First-principles data

crystal & space group & system & functional & result & experimental value \\
\hline
Pb2CdSn2S5 & R-3m & +1% biaxial (0001) strain at constant perpendicular cell length & HSE06 & calculated Eg (direct) 0.703 eV; elastic strain energy 1.876 meV per atom; mean in-plane stress (negative in compression) 1.331 GPa & - \\
C2H8Cl2N4Te2Zn & P-1 & - & optB88-vdW & calculated bandgap 2.69 eV & - \\
GeSiO4 & Pmmm & - & MACE-MPA-0+D3(BJ) (machine-learned potential) & atomic volume 8.7 A^3/atom & - \\
Ag5Al4 & P-1 & -1.5% uniaxial strain along [001] & SevenNet-0 (machine-learned potential) & elastic strain energy 0.669 meV per atom; σ (uniaxial, tension positive) -0.845 GPa & - \\
Ru7RhNi2 & P3m1 & - & r2SCAN & mean density of states in a window of roughly ±0.2 eV centred on EF 0.960 states/eV per atom & - \\
stibnite Sb2S3 & - & biaxially strained by -0.75% in the (100) plane & rev-vdW-DF2 & effective mass of electrons 0.43 m_0 & - \\
Zr4N3O & Cmmm & - & HSE06 & calculated bandgap 0.00 eV & - \\
Zn3Se2Te & I-4m2 & +3% uniaxial deformation along [100], cell otherwise fixed & r2SCAN & mh* (harmonic average over directions) 0.261 m_0; median ħω of optical transitions 5.361 eV; elastic strain energy 6.608 meV per atom; σ (uniaxial, tension positive) 2.893 GPa & - \\
RbCaVI2Cl4 & C2 & ferromagnetic (001) sheets with alternating magnetization & PBEsol & magnetization M 0.00 Bohr magnetons per atom & - \\
Ca2V3O8 & C2/m & biaxially strained by -1.5% in the (001) plane & HISS & magnetization M 0.23 Bohr magnetons per atom & - \\
PtSi2O4 & P21/c & - & r2SCAN+rVV10 & mh* (harmonic average over directions) 0.658 m_0; median ħω of optical transitions 6.966 eV & - \\
cubic LaTiO3 & Pm-3m & at 16 GPa & mBEEF & atomic volume 11.3 A^3/atom & LaTiO3 (Pm-3m) at ambient pressure: volume 12.05 Å³/atom (diffraction) \\